{"compound": "hexagonal magnesium titanium boride Mg3Ti2B10", "space_group": "No. 191", "method": "isotropic Eliashberg theory in r2SCAN", "superconducting critical temperature T_c (isotropic Migdal–Eliashberg, r2SCAN) [K]": 1.9}
{"compound": "tetragonal ThBiPo", "space_group": "No. 129", "method": "isotropic Eliashberg theory in r2SCAN", "superconducting critical temperature T_c (isotropic Migdal–Eliashberg, r2SCAN) [K]": 0.0}
{"compound": "Heusler ScAu2Al", "method": "isotropic Eliashberg theory in r2SCAN", "superconducting critical temperature T_c (isotropic Migdal–Eliashberg, r2SCAN) [K]": 5.0, "lab value": "superconducting temperature = 4.95 K (from the heat capacity, on a polycrystal)"}
{"compound": "orthorhombic calcium silver silicide Ca2AgSi3", "space_group": "No. 69", "method": "isotropic Eliashberg theory in r2SCAN", "superconducting critical temperature T_c (isotropic Migdal–Eliashberg, r2SCAN) [K]": 0.0}